[PBE0@PBE] α-quartz GeO2, O-site H, 1 out of 18: calculated largest spacing between adjacent energy levels near the Fermi level = 2.915 eV, calculated ε(lowest unoccupied) − ε(highest occupied) = 2.058 eV, net magnetic moment of the simulation cell (spin only) = 1 μ_B, highest spin magnetic moment among all atomic sites = 0.163 μ_B; vs observed: undoped GeO2 (hexagonal, quartz type, P3121): band gap 6.6 eV
[B3LYP] ordered Mg0.875Zn0.125O (space group Cmmm): calculated largest spacing between adjacent energy levels near the Fermi level = 6.092 eV, calculated ε(lowest unoccupied) − ε(highest occupied) = 6.092 eV
[hybrid DFT (HSE06)] YSi2NbO8 (space group I-4), Si-site In (site 2 of 2), 1 out of 4: calculated largest spacing between adjacent energy levels near the Fermi level = 3.075 eV, calculated ε(lowest unoccupied) − ε(highest occupied) = 0.000 eV, net magnetic moment of the simulation cell (spin only) = 1 μ_B, highest spin magnetic moment among all atomic sites = 0.237 μ_B
[HSE06@PBE] GeSi2N4 (space group Pm): calculated largest spacing between adjacent energy levels near the Fermi level = 4.989 eV, calculated ε(lowest unoccupied) − ε(highest occupied) = 4.989 eV
[DFT (r2SCAN)] ordered Hf0.25Ti0.75O2 (space group C222): calculated largest spacing between adjacent energy levels near the Fermi level = 2.697 eV, calculated ε(lowest unoccupied) − ε(highest occupied) = 2.697 eV
[PBEsol0] ordered Ga0.25Al0.75P0.5As0.5 (space group P1): calculated largest spacing between adjacent energy levels near the Fermi level = 2.699 eV, calculated ε(lowest unoccupied) − ε(highest occupied) = 2.699 eV
[BLYP] ZnSiN2 (space group R3m), neutral Zn-on-Si antisite defect, biaxially strained by -1.2% in the (0001) plane (ordered-cell indices), supercell of 28 atoms: calculated largest spacing between adjacent energy levels near the Fermi level = 1.615 eV, calculated ε(lowest unoccupied) − ε(highest occupied) = 0.000 eV
[PBE+D3(BJ)] ordered In0.5Ga0.5S0.5Se0.5 (space group R3m): calculated largest spacing between adjacent energy levels near the Fermi level = 0.762 eV, calculated ε(lowest unoccupied) − ε(highest occupied) = 0.762 eV
[DFT-PBEsol] stishovite (SiO2), O-site F, 1 out of 16: calculated largest spacing between adjacent energy levels near the Fermi level = 4.223 eV, calculated ε(lowest unoccupied) − ε(highest occupied) = 0.000 eV; vs observed: undoped SiO2 (P42/mnm): optical gap 8.75 eV (single crystal, 290 K, optical absorption threshold)
[DFT-PBE] ordered Sr0.5Ca0.5TiO3 (space group I-42m): calculated largest spacing between adjacent energy levels near the Fermi level = 2.189 eV, calculated ε(lowest unoccupied) − ε(highest occupied) = 2.189 eV
[revPBE] ordered Mg0.5Zn0.5O (space group P4/mmm), with -1.5% equibiaxial strain applied parallel to (001): calculated largest spacing between adjacent energy levels near the Fermi level = 1.764 eV, calculated ε(lowest unoccupied) − ε(highest occupied) = 1.764 eV; vs observed: Mg0.5Zn0.5O (alloy): band gap 4.5 eV (film, metastable solid solution)
[DFT-PBEsol] Sr2Zr7O16 (space group R-3), neutral O vacancy (site 1 of 4), 25-atom cell: calculated largest spacing between adjacent energy levels near the Fermi level = 3.106 eV, calculated ε(lowest unoccupied) − ε(highest occupied) = 0.563 eV